Relaxed structures from a DFT study of Sb on La's site in La2O3 (Ia-3)

They can include metastable forms and reference structures, such as a clean host or a free molecule. Learned potentials proposed many of the starting structures, and made any amorphous part.

A periodic cell (La31O48Sb, charge -1, atomic moments summing to 0.5 μB), relaxed in r2SCAN with forces of up to 0.13 eV/Å left:
80
Lattice="0 0 -11.3787 0 11.3787 0 11.3787 0 0" pbc="T T T"
La 2.808 3.145 -11.376
Sb 0.225 0.221 -10.996
O 4.122 1.467 -10.216
O 7.275 4.21 -10.237
O 1.575 7.157 -10.199
O 9.726 9.873 -10.077
O 10.22 1.489 -9.951
O 1.131 4.119 -9.91
O 6.836 7.276 -9.928
O 4.499 9.807 -9.899
O 7.152 1.16 -9.802
O 4.219 4.527 -9.789
O 9.895 6.832 -9.788
O 1.361 10.225 -9.795
La 5.69 2.84 -8.883
La 11.319 8.513 -8.856
La 3.148 0.026 -8.555
La 2.497 5.685 -8.543
La 8.183 5.678 -8.547
La 8.812 11.345 -8.52
La 0.011 2.822 -8.221
La 5.661 8.521 -8.215
O 1.448 1.15 -7.262
O 9.904 4.511 -7.298
O 4.212 6.836 -7.279
O 7.112 10.195 -7.273
O 4.501 1.575 -7.175
O 6.84 4.091 -7.156
O 1.141 7.255 -7.156
O 10.188 9.766 -7.119
O 9.777 1.466 -6.87
O 1.565 4.198 -6.869
O 7.254 7.134 -6.856
O 4.07 9.912 -6.868
La 2.822 2.492 -5.682
La 8.523 3.165 -5.686
La 5.674 5.676 -5.693
La 11.357 5.678 -5.699
La 2.818 8.19 -5.699
La 8.509 8.841 -5.674
La 5.656 11.366 -5.691
La 11.351 11.366 -5.684
O 7.242 1.451 -4.557
O 1.549 9.901 -4.6
O 4.076 4.219 -4.532
O 9.761 7.125 -4.541
O 1.137 1.565 -4.258
O 10.209 4.109 -4.244
O 4.518 7.268 -4.233
O 6.814 9.775 -4.242
O 4.204 1.139 -4.12
O 7.13 4.519 -4.102
O 1.443 6.824 -4.125
O 9.889 10.208 -4.108
La 5.656 2.827 -3.183
La 11.376 8.534 -3.164
La 8.208 0.006 -2.849
La 3.154 5.691 -2.841
La 8.849 5.681 -2.839
La 2.485 11.324 -2.837
La 0 2.831 -2.535
La 5.688 8.532 -2.516
O 9.746 1.397 -1.809
O 1.46 4.565 -1.563
O 7.147 6.848 -1.59
O 1.389 9.559 -1.616
O 4.268 10.222 -1.587
O 6.784 1.584 -1.46
O 4.512 4.102 -1.47
O 10.196 7.273 -1.468
O 1.677 1.509 -1.288
O 4.113 7.136 -1.155
O 7.272 9.911 -1.157
O 9.784 4.263 -1.131
La 8.532 2.479 -0.067
La 5.691 5.67 -0.01
La 11.371 5.7 -0.008
La 8.548 8.238 0.001
La 2.842 8.827 -0.025
La 5.677 11.367 -0.004

A periodic cell (La31O48Sb, charge -1, atomic moments summing to 0.5 μB), relaxed in r2SCAN:
80
Lattice="0 0 -11.3787 0 11.3787 0 11.3787 0 0" pbc="T T T"
La 2.829 3.168 -11.353
La 8.539 8.227 -11.371
La 5.703 11.367 -11.376
Sb 0.332 0.334 -11.047
O 4.131 1.472 -10.223
O 7.279 4.216 -10.233
O 1.581 7.164 -10.21
O 10.231 1.572 -9.96
O 9.58 9.769 -9.98
O 1.158 4.133 -9.908
O 6.83 7.253 -9.926
O 4.527 9.812 -9.899
O 7.162 1.17 -9.8
O 4.216 4.522 -9.795
O 9.92 6.8 -9.798
O 1.422 10.233 -9.809
La 5.704 2.84 -8.881
La 11.319 8.546 -8.883
La 3.166 0.029 -8.551
La 2.501 5.707 -8.54
La 8.205 5.677 -8.548
La 8.834 11.363 -8.526
La 0.029 2.829 -8.213
La 5.69 8.537 -8.216
O 9.917 4.513 -7.29
O 4.226 6.85 -7.282
O 7.135 10.219 -7.261
O 1.47 1.157 -7.246
O 4.521 1.586 -7.164
O 6.85 4.097 -7.156
O 1.144 7.277 -7.165
O 10.233 9.794 -7.106
O 9.809 1.482 -6.853
O 1.585 4.217 -6.859
O 7.272 7.144 -6.859
O 4.089 9.916 -6.867
La 11.365 0.005 -5.676
La 2.84 2.5 -5.675
La 8.536 3.167 -5.689
La 5.69 5.689 -5.691
La 11.363 5.698 -5.711
La 2.829 8.204 -5.705
La 8.537 8.854 -5.684
La 5.669 11.365 -5.684
O 7.256 1.454 -4.551
O 1.581 9.919 -4.581
O 4.095 4.226 -4.53
O 9.774 7.137 -4.541
O 1.171 1.579 -4.216
O 10.218 4.12 -4.244
O 4.519 7.273 -4.238
O 6.839 9.777 -4.244
O 4.217 1.146 -4.104
O 7.142 4.521 -4.107
O 1.452 6.83 -4.127
O 9.908 10.214 -4.103
La 5.675 2.831 -3.177
La 0.008 8.538 -3.155
La 8.225 0.009 -2.841
La 3.162 5.692 -2.843
La 8.852 5.697 -2.844
La 2.499 11.318 -2.837
La 11.362 2.856 -2.546
La 5.697 8.536 -2.528
O 9.767 1.401 -1.801
O 1.479 4.528 -1.569
O 7.136 6.839 -1.603
O 1.401 9.58 -1.614
O 4.275 10.233 -1.588
O 6.797 1.581 -1.463
O 4.511 4.091 -1.467
O 10.211 7.277 -1.472
O 4.119 7.135 -1.161
O 7.276 9.908 -1.167
O 1.571 1.422 -1.149
O 9.79 4.274 -1.146
La 8.539 2.496 -0.064
La 0.004 5.705 -0.014
La 5.696 5.667 -0.015
La 2.855 8.836 -0.019

A periodic cell (La63O96Sb, charge +2), relaxed in r2SCAN:
160
Lattice="-11.3787 -11.3787 0 -11.3787 0 -11.3787 0 -11.3787 -11.3787" pbc="T T T"
O -12.733 -12.681 -21.94
O -15.888 -15.46 -21.311
O -18.546 -18.239 -21.178
La -14.543 -17.045 -19.913
La -13.841 -11.418 -19.939
La -17.069 -14.22 -19.588
La -11.322 -8.543 -19.599
O -15.571 -12.525 -18.686
O -18.534 -15.896 -18.641
O -12.536 -12.97 -18.615
O -9.908 -10.215 -18.628
O -18.24 -21.177 -18.546
O -15.897 -18.641 -18.534
O -12.979 -9.931 -18.346
O -21.178 -18.544 -18.239
O -15.487 -15.599 -18.238
La -14.22 -19.587 -17.068
La -17.067 -17.066 -17.067
La -14.224 -13.9 -17.081
La -11.375 -11.378 -17.065
La -19.914 -14.543 -17.046
La -8.525 -8.859 -17.049
O -15.46 -21.31 -15.888
O -18.641 -18.533 -15.897
O -12.975 -15.617 -15.911
O -9.813 -12.838 -15.921
O -15.482 -9.921 -15.914
O -12.525 -18.685 -15.572
O -18.237 -15.486 -15.6
O -15.911 -12.975 -15.618
O -10.231 -9.802 -15.609
O -12.544 -7.281 -15.618
O -15.599 -18.237 -15.488
O -21.312 -15.887 -15.46
O -9.922 -15.913 -15.482
O -12.846 -12.539 -15.515
O -7.141 -10.214 -15.477
La -11.383 -14.226 -14.557
La -17.045 -19.913 -14.544
La -19.588 -17.067 -14.221
La -13.9 -17.08 -14.224
La -14.557 -11.383 -14.227
La -8.868 -11.377 -14.223
La -3.16 -11.437 -14.213
La -13.898 -5.709 -14.232
La -17.081 -14.223 -13.901
La -5.709 -14.233 -13.898
La -11.38 -8.534 -13.891
La -11.419 -19.937 -13.842
O -9.932 -18.345 -12.978
O -15.617 -15.91 -12.976
O -18.614 -12.534 -12.971
O -7.149 -12.525 -12.956
O -12.847 -10.219 -12.967
O -9.919 -6.836 -12.945
O -12.54 -15.514 -12.846
O -10.221 -12.966 -12.847
O -15.921 -9.812 -12.839
O -4.412 -9.779 -12.826
O -6.844 -7.275 -12.836
O -12.542 -4.129 -12.849
O -12.683 -21.938 -12.733
O -21.939 -12.732 -12.683
O -12.972 -18.614 -12.536
O -18.686 -15.57 -12.525
O -7.281 -15.617 -12.543
O -4.13 -12.85 -12.541
O -15.515 -12.846 -12.54
O -9.791 -9.91 -12.538
O -12.955 -7.149 -12.526
La -11.379 -17.064 -11.375
La -14.226 -14.556 -11.383
La -8.535 -13.889 -11.381
La -19.938 -13.84 -11.419
La -17.064 -11.375 -11.378
La -11.379 -11.377 -11.38
La -5.694 -11.382 -11.379
La -14.223 -8.868 -11.378
La -8.531 -8.2 -11.375
La -11.379 -5.693 -11.382
La -5.69 -5.688 -11.38
La -14.213 -3.158 -11.436
La -8.545 -19.599 -11.322
La -2.821 -8.915 -11.339
O -9.803 -15.607 -10.232
O -12.967 -12.845 -10.221
O -18.628 -9.907 -10.216
O -7.243 -9.91 -10.219
O -4.073 -7.185 -10.232
O -15.476 -7.14 -10.215
O -9.786 -4.142 -10.222
O -0.818 -10.024 -10.076
O -10.076 -0.818 -10.025
O -10.217 -18.627 -9.908
O -15.914 -15.48 -9.922
O -18.347 -12.978 -9.931
O -6.837 -12.945 -9.92
O -12.538 -9.79 -9.911
O -10.218 -7.242 -9.912
O -12.839 -15.919 -9.813
O -9.91 -12.536 -9.793
O -15.609 -10.231 -9.803
O -4.144 -10.222 -9.786
O -7.14 -6.845 -9.783
O -12.826 -4.411 -9.779
La -11.378 -14.219 -8.87
La -17.049 -8.525 -8.86
La -5.677 -8.533 -8.858
La -11.339 -2.819 -8.916
La -8.86 -17.048 -8.526
La -13.89 -11.38 -8.535
La -8.201 -11.373 -8.533
La -19.599 -11.32 -8.544
La -8.858 -5.676 -8.534
La -3.171 -5.687 -8.537
La -11.374 -8.531 -8.202
La -5.713 -2.843 -8.215
O -15.618 -12.542 -7.282
O -1.448 -6.869 -7.299
O -12.835 -6.844 -7.277
O -7.159 -4.52 -7.27
O -9.911 -10.218 -7.244
O -4.522 -7.269 -7.158
O -10.232 -4.071 -7.187
O -10.215 -15.474 -7.142
O -12.526 -12.954 -7.149
O -6.847 -9.781 -7.141
O -4.118 -4.222 -6.861
O -7.298 -1.446 -6.871
O -7.277 -12.835 -6.846
O -12.945 -9.919 -6.837
O -9.783 -7.14 -6.848
La -14.233 -13.897 -5.709
La -11.382 -11.378 -5.694
La -5.69 -11.379 -5.691
La -8.533 -8.856 -5.678
La -2.845 -8.213 -5.713
La -11.379 -5.689 -5.691
La -5.691 -5.69 -5.691
La -0.002 -5.687 -5.691
La -8.537 -3.17 -5.689
La -5.69 0 -5.69
O -7.271 -7.158 -4.521
O -1.581 -4.211 -4.518
O -9.779 -12.826 -4.413
O -6.861 -4.117 -4.224
O -4.519 -1.58 -4.213
O -12.85 -12.54 -4.13
O -7.186 -10.231 -4.073
O -10.222 -9.785 -4.143
O -4.223 -6.86 -4.118
La -11.437 -14.213 -3.159
La -5.689 -8.537 -3.171
La -8.916 -11.338 -2.821
La -8.214 -5.712 -2.845
O -4.212 -4.518 -1.58
O -6.871 -7.298 -1.447
O -10.025 -10.075 -0.819
La -5.689 -5.69 -0.001
Sb 0 0.001 -0.001

A periodic cell (La63O96Sb), relaxed in r2SCAN:
160
Lattice="-11.3787 -11.3787 0 -11.3787 0 -11.3787 0 -11.3787 -11.3787" pbc="T T T"
La -17.069 -17.072 -22.747
O -13.13 -13 -21.394
O -15.919 -15.505 -21.281
O -18.539 -18.248 -21.164
La -14.547 -17.071 -19.899
La -13.868 -11.34 -19.942
La -17.042 -14.207 -19.573
La -11.391 -8.534 -19.587
O -9.903 -10.234 -18.653
O -18.244 -21.186 -18.551
O -18.513 -15.896 -18.642
O -15.592 -12.516 -18.629
O -15.904 -18.658 -18.515
O -12.481 -12.953 -18.495
O -21.157 -18.508 -18.203
O -15.464 -15.599 -18.215
O -12.935 -9.898 -18.166
La -17.055 -17.064 -17.061
La -11.382 -17.038 -17.074
La -19.894 -14.548 -17.061
La -14.2 -13.87 -17.071
La -17.04 -11.362 -17.074
La -5.706 -11.39 -17.067
La -8.537 -8.856 -17.064
La -11.368 -5.689 -17.056
La -14.22 -19.583 -17.04
La -11.372 -11.365 -17.049
O -15.514 -21.299 -15.937
O -18.652 -18.524 -15.91
O -12.956 -15.585 -15.9
O -9.774 -12.839 -15.883
O -15.476 -9.902 -15.885
O -12.52 -18.624 -15.601
O -18.216 -15.481 -15.599
O -15.895 -12.952 -15.598
O -10.206 -9.771 -15.588
O -12.534 -7.259 -15.585
O -15.596 -18.223 -15.47
O -21.293 -15.887 -15.466
O -9.914 -15.915 -15.472
O -12.834 -12.526 -15.458
O -7.159 -10.218 -15.493
La -17.07 -19.918 -14.551
La -11.368 -14.21 -14.54
La -19.58 -17.071 -14.227
La -13.885 -17.047 -14.214
La -14.543 -11.371 -14.211
La -8.857 -11.371 -14.21
La -3.187 -11.368 -14.228
La -13.895 -5.686 -14.205
La -11.415 -19.886 -13.911
La -17.042 -14.221 -13.905
La -5.696 -14.229 -13.889
La -11.373 -8.524 -13.882
O -12.984 -21.373 -13.225
O -15.595 -15.892 -12.962
O -7.162 -12.551 -12.961
O -18.535 -12.543 -12.975
O -9.91 -6.837 -12.957
O -9.885 -18.27 -12.92
O -12.839 -10.207 -12.946
O -4.597 -9.825 -12.852
O -12.525 -15.461 -12.828
O -21.635 -12.895 -12.799
O -10.22 -12.949 -12.823
O -15.909 -9.794 -12.823
O -6.853 -7.263 -12.843
O -12.52 -4.088 -12.836
O -12.944 -18.471 -12.525
O -18.645 -15.592 -12.542
O -7.281 -15.617 -12.527
O -4.114 -12.857 -12.538
O -15.482 -12.837 -12.525
O -9.794 -9.904 -12.524
O -12.959 -7.141 -12.518
Sb -22.493 -11.518 -11.537
La -17.047 -17.079 -11.38
La -11.369 -17.063 -11.365
La -14.211 -14.548 -11.363
La -19.85 -13.916 -11.396
La -8.532 -13.892 -11.367
La -17.049 -11.376 -11.373
La -11.369 -11.37 -11.361
La -5.687 -11.382 -11.375
La -14.216 -8.859 -11.365
La -2.811 -8.881 -11.408
La -8.53 -8.194 -11.368
La -11.373 -5.676 -11.376
La -14.234 -3.166 -11.359
La -8.531 -19.581 -11.327
O -9.788 -15.593 -10.196
O -12.962 -12.832 -10.201
O -18.627 -9.916 -10.211
O -7.29 -9.91 -10.207
O -15.483 -7.16 -10.203
O -4.11 -7.149 -10.233
O -9.784 -4.154 -10.22
O -9.987 -0.938 -10.036
O -10.19 -18.631 -9.896
O -15.912 -15.477 -9.915
O -18.27 -12.976 -9.92
O -6.858 -12.97 -9.894
O -12.536 -9.781 -9.897
O -10.216 -7.248 -9.907
O -12.836 -15.902 -9.782
O -9.915 -12.529 -9.777
O -15.599 -10.229 -9.788
O -4.255 -10.229 -9.804
O -1.289 -9.626 -9.817
O -7.153 -6.827 -9.795
O -12.812 -4.567 -9.766
La -17.053 -8.535 -8.853
La -5.683 -8.533 -8.876
La -11.435 -2.817 -8.884
La -11.371 -14.217 -8.849
La -8.855 -17.056 -8.514
La -13.885 -11.373 -8.518
La -8.199 -11.376 -8.521
La -19.583 -11.336 -8.536
La -8.869 -5.663 -8.533
La -3.17 -5.702 -8.537
La -11.372 -8.521 -8.192
La -5.694 -2.853 -8.202
O -15.61 -12.543 -7.283
O -12.841 -6.855 -7.257
O -1.458 -6.825 -7.252
O -7.154 -4.527 -7.266
O -9.914 -10.21 -7.249
O -4.524 -7.276 -7.151
O -10.226 -4.08 -7.16
O -10.207 -15.469 -7.134
O -12.526 -12.946 -7.138
O -6.844 -9.782 -7.144
O -4.109 -4.228 -6.851
O -7.3 -1.459 -6.877
O -7.26 -12.831 -6.826
O -12.947 -9.91 -6.823
O -9.785 -7.134 -6.845
La -14.231 -13.893 -5.695
La -11.382 -11.368 -5.671
La -8.522 -8.845 -5.692
La -2.833 -8.196 -5.679
La -5.689 -5.691 -5.686
La -8.538 -3.171 -5.679
O -9.77 -12.831 -4.486
O -7.264 -7.154 -4.514
O -1.582 -4.214 -4.514
O -10.171 -9.798 -4.185
O -6.856 -4.116 -4.222
O -4.552 -1.608 -4.25
O -12.841 -12.554 -4.114
O -7.144 -10.213 -4.091
O -4.224 -6.839 -4.093
La -11.412 -14.233 -3.189
La -5.677 -8.522 -3.159
La -8.819 -11.371 -2.894
La -8.206 -5.699 -2.832
O -4.243 -4.552 -1.584
O -6.858 -7.297 -1.44
O -9.864 -10.114 -0.963

A periodic cell (La63O96Sb, charge -2), relaxed in r2SCAN:
160
Lattice="-11.3787 -11.3787 0 -11.3787 0 -11.3787 0 -11.3787 -11.3787" pbc="T T T"
Sb -22.23 -22.231 -22.23
O -15.941 -15.52 -21.291
O -13.308 -13.084 -21.255
O -18.528 -18.229 -21.147
La -14.553 -17.072 -19.909
La -13.927 -11.384 -19.899
La -17.036 -14.217 -19.577
La -11.313 -8.569 -19.614
O -18.503 -15.896 -18.642
O -15.613 -12.523 -18.601
O -9.886 -10.224 -18.554
O -18.231 -21.148 -18.526
O -15.897 -18.643 -18.501
O -12.496 -12.957 -18.45
O -21.15 -18.528 -18.23
O -15.461 -15.593 -18.214
O -12.921 -9.9 -18.201
La -17.053 -17.052 -17.052
La -11.38 -17.044 -17.073
La -19.91 -14.552 -17.071
La -5.71 -11.383 -17.079
La -14.218 -19.578 -17.034
La -14.205 -13.876 -17.048
La -17.074 -11.378 -17.044
La -11.371 -11.366 -17.045
La -8.529 -8.85 -17.045
O -15.52 -21.292 -15.938
O -18.644 -18.501 -15.895
O -12.955 -15.584 -15.893
O -9.774 -12.842 -15.879
O -15.48 -9.912 -15.908
O -12.524 -18.601 -15.612
O -18.215 -15.461 -15.592
O -15.895 -12.954 -15.584
O -10.202 -9.779 -15.565
O -12.537 -7.285 -15.609
O -15.594 -18.214 -15.46
O -21.292 -15.94 -15.519
O -9.914 -15.909 -15.479
O -7.157 -10.213 -15.477
O -12.833 -12.529 -15.441
La -17.072 -19.91 -14.551
La -11.365 -14.213 -14.54
La -19.579 -17.035 -14.214
La -13.877 -17.048 -14.203
La -14.542 -11.364 -14.213
La -8.854 -11.372 -14.21
La -3.176 -11.367 -14.236
La -13.903 -5.694 -14.23
La -11.383 -19.899 -13.927
La -17.05 -14.203 -13.875
La -5.695 -14.231 -13.902
La -11.372 -8.525 -13.888
O -13.083 -21.256 -13.306
O -21.256 -13.309 -13.083
O -15.585 -15.894 -12.954
O -18.452 -12.493 -12.955
O -7.157 -12.548 -12.962
O -12.827 -10.213 -12.951
O -9.9 -6.849 -12.971
O -9.901 -18.199 -12.92
O -12.55 -4.12 -12.857
O -12.531 -15.441 -12.832
O -10.214 -12.952 -12.825
O -15.88 -9.772 -12.842
O -4.626 -9.815 -12.836
O -6.848 -7.261 -12.842
O -12.957 -18.451 -12.494
O -18.602 -15.612 -12.521
O -7.287 -15.609 -12.536
O -4.121 -12.858 -12.548
O -15.442 -12.832 -12.529
O -9.785 -9.909 -12.522
O -12.964 -7.156 -12.548
La -2.837 -8.879 -11.452
La -17.045 -17.074 -11.378
La -11.367 -17.044 -11.37
La -14.214 -14.54 -11.364
La -19.901 -13.927 -11.381
La -8.526 -13.889 -11.37
La -17.046 -11.37 -11.365
La -11.368 -11.367 -11.366
La -5.68 -11.393 -11.374
La -14.212 -8.853 -11.371
La -8.524 -8.197 -11.376
La -17.081 -5.709 -11.383
La -11.378 -5.681 -11.391
La -14.238 -3.176 -11.366
La -8.569 -19.613 -11.312
O -9.779 -15.565 -10.2
O -12.954 -12.826 -10.212
O -18.555 -9.885 -10.223
O -7.283 -9.918 -10.213
O -15.479 -7.156 -10.213
O -4.102 -7.159 -10.231
O -9.805 -4.249 -10.222
O -10.226 -18.554 -9.885
O -15.909 -15.48 -9.912
O -6.851 -12.973 -9.898
O -18.2 -12.921 -9.9
O -12.524 -9.785 -9.908
O -1.231 -9.74 -9.91
O -10.214 -7.284 -9.917
O -12.843 -15.879 -9.773
O -9.91 -12.523 -9.784
O -15.566 -10.2 -9.777
O -4.247 -10.223 -9.803
O -7.148 -6.844 -9.792
O -12.839 -4.627 -9.815
O -9.905 -1.237 -9.728
La -11.373 -14.21 -8.853
La -5.681 -8.541 -8.876
La -11.454 -2.838 -8.877
La -17.048 -8.528 -8.849
La -19.615 -11.313 -8.568
La -8.851 -17.047 -8.528
La -13.891 -11.371 -8.524
La -8.199 -11.375 -8.522
La -8.878 -5.681 -8.54
La -3.167 -5.7 -8.537
La -11.377 -8.523 -8.196
La -5.706 -2.832 -8.208
O -15.61 -12.536 -7.284
O -9.919 -10.214 -7.283
O -1.458 -6.85 -7.289
O -12.844 -6.847 -7.26
O -7.164 -4.529 -7.277
O -10.214 -15.478 -7.155
O -12.55 -12.963 -7.155
O -4.53 -7.278 -7.162
O -10.232 -4.102 -7.157
O -6.845 -9.793 -7.147
O -4.116 -4.235 -6.855
O -7.261 -12.843 -6.847
O -12.974 -9.899 -6.848
O -9.795 -7.148 -6.843
O -7.29 -1.458 -6.85
La -11.384 -17.079 -5.709
La -14.232 -13.903 -5.693
La -11.393 -11.376 -5.68
La -8.542 -8.877 -5.68
La -2.832 -8.208 -5.705
La -5.694 -5.694 -5.693
La -8.539 -3.166 -5.698
O -9.816 -12.838 -4.626
O -1.61 -4.258 -4.559
O -7.279 -7.163 -4.529
O -4.561 -1.609 -4.256
O -10.224 -9.805 -4.248
O -6.856 -4.116 -4.235
O -12.859 -12.548 -4.12
O -7.16 -10.232 -4.101
O -4.236 -6.856 -4.115
La -11.368 -14.237 -3.175
La -5.701 -8.538 -3.167
La -8.879 -11.453 -2.836
La -8.209 -5.706 -2.832
O -4.258 -4.56 -1.609
O -6.851 -7.289 -1.458
O -9.733 -9.904 -1.235

A periodic cell (La63O96Sb, charge -1, atomic moments summing to 0.5 μB), relaxed in r2SCAN:
160
Lattice="-11.3787 -11.3787 0 -11.3787 0 -11.3787 0 -11.3787 -11.3787" pbc="T T T"
O -15.94 -15.513 -21.283
O -13.212 -13.019 -21.327
O -18.547 -18.25 -21.159
La -14.565 -17.081 -19.911
La -13.895 -11.327 -19.934
La -17.047 -14.211 -19.573
La -11.389 -8.538 -19.596
O -18.25 -21.186 -18.552
O -18.52 -15.894 -18.641
O -15.604 -12.516 -18.625
O -9.903 -10.238 -18.634
O -15.916 -18.664 -18.52
O -12.492 -12.96 -18.472
O -21.157 -18.5 -18.194
O -15.471 -15.601 -18.219
O -12.929 -9.897 -18.135
La -17.064 -17.067 -17.066
La -11.392 -17.045 -17.083
La -19.904 -14.546 -17.053
La -14.207 -13.871 -17.07
La -11.376 -11.373 -17.055
La -5.714 -11.394 -17.074
La -8.544 -8.862 -17.069
La -14.229 -19.587 -17.047
La -22.749 -17.049 -17.045
O -15.522 -21.301 -15.943
O -18.658 -18.525 -15.914
O -12.96 -15.586 -15.906
O -9.773 -12.85 -15.882
O -15.477 -9.896 -15.89
O -12.538 -18.613 -15.624
O -18.22 -15.484 -15.605
O -15.903 -12.948 -15.6
O -10.208 -9.777 -15.583
O -12.531 -7.244 -15.581
O -15.605 -18.224 -15.475
O -9.92 -15.921 -15.484
O -12.838 -12.534 -15.45
O -7.166 -10.225 -15.496
O -21.301 -15.862 -15.437
La -17.078 -19.924 -14.559
La -11.372 -14.219 -14.545
La -19.585 -17.074 -14.229
La -13.889 -17.049 -14.218
La -14.547 -11.371 -14.219
La -8.864 -11.38 -14.214
La -3.182 -11.361 -14.219
La -13.894 -5.673 -14.203
La -11.404 -19.894 -13.938
La -17.047 -14.223 -13.906
La -5.697 -14.232 -13.895
La -11.381 -8.533 -13.888
O -13.024 -21.319 -13.248
O -15.599 -15.899 -12.961
O -18.504 -12.551 -12.979
O -7.173 -12.562 -12.969
O -9.915 -6.856 -12.97
O -9.9 -18.232 -12.925
O -12.844 -10.214 -12.948
O -4.628 -9.834 -12.86
O -12.535 -15.454 -12.832
O -10.229 -12.956 -12.825
O -15.908 -9.792 -12.833
O -6.859 -7.272 -12.849
O -12.514 -4.083 -12.824
O -21.526 -12.791 -12.698
O -18.64 -15.615 -12.558
O -12.954 -18.455 -12.529
O -7.289 -15.618 -12.533
O -4.126 -12.86 -12.543
O -15.469 -12.841 -12.534
O -9.804 -9.916 -12.527
O -12.974 -7.151 -12.532
La -11.375 -17.065 -11.372
La -5.707 -17.08 -11.374
La -14.221 -14.552 -11.365
La -19.852 -13.945 -11.373
La -8.54 -13.898 -11.371
La -17.055 -11.383 -11.38
La -11.38 -11.378 -11.366
La -5.697 -11.389 -11.38
La -14.225 -8.863 -11.371
La -2.835 -8.863 -11.424
La -8.538 -8.206 -11.375
La -11.381 -5.696 -11.374
La -5.679 -5.706 -11.385
La -8.565 -19.604 -11.339
Sb -22.246 -11.326 -11.329
La -14.24 -3.157 -11.348
O -9.793 -15.588 -10.193
O -12.968 -12.838 -10.204
O -18.615 -9.923 -10.233
O -7.307 -9.92 -10.215
O -15.498 -7.169 -10.214
O -4.133 -7.146 -10.238
O -9.785 -4.244 -10.24
O -10.207 -18.611 -9.896
O -15.918 -15.486 -9.913
O -18.235 -12.974 -9.923
O -6.87 -12.982 -9.895
O -12.544 -9.79 -9.902
O -10.224 -7.283 -9.912
O -9.936 -1.248 -9.856
O -12.846 -15.901 -9.782
O -9.925 -12.535 -9.783
O -15.598 -10.231 -9.789
O -4.298 -10.248 -9.807
O -7.161 -6.842 -9.803
O -12.842 -4.607 -9.793
O -1.439 -9.505 -9.735
La -11.381 -14.223 -8.851
La -17.069 -8.546 -8.86
La -5.69 -8.542 -8.882
La -11.456 -2.848 -8.874
La -19.615 -11.351 -8.561
La -8.861 -17.058 -8.517
La -13.893 -11.38 -8.521
La -8.207 -11.381 -8.528
La -8.872 -5.683 -8.542
La -3.17 -5.713 -8.539
La -11.382 -8.531 -8.197
La -5.689 -2.85 -8.202
O -15.608 -12.545 -7.277
O -9.921 -10.221 -7.275
O -12.854 -6.859 -7.27
O -7.152 -4.533 -7.278
O -6.851 -9.789 -7.159
O -4.527 -7.283 -7.155
O -1.456 -6.806 -7.235
O -10.224 -4.102 -7.162
O -10.212 -15.463 -7.13
O -12.537 -12.957 -7.141
O -9.8 -7.144 -6.852
O -7.3 -1.464 -6.879
O -7.272 -12.831 -6.821
O -12.96 -9.917 -6.831
O -4.096 -4.234 -6.847
La -14.225 -13.895 -5.683
La -11.381 -11.371 -5.678
La -5.663 -11.356 -5.7
La -8.528 -8.846 -5.709
La -2.824 -8.189 -5.678
La -5.687 -5.688 -5.69
La -8.541 -3.177 -5.693
O -9.797 -12.844 -4.488
O -7.268 -7.149 -4.528
O -1.562 -4.186 -4.483
O -10.188 -9.793 -4.261
O -4.553 -1.611 -4.252
O -6.858 -4.113 -4.232
O -12.836 -12.549 -4.103
O -7.129 -10.192 -4.117
O -4.223 -6.828 -4.095
La -5.68 -8.515 -3.164
La -11.4 -14.186 -3.127
La -8.801 -11.369 -2.907
La -8.215 -5.702 -2.837
O -4.25 -4.553 -1.586
O -6.869 -7.297 -1.447
O -9.78 -9.967 -1.252
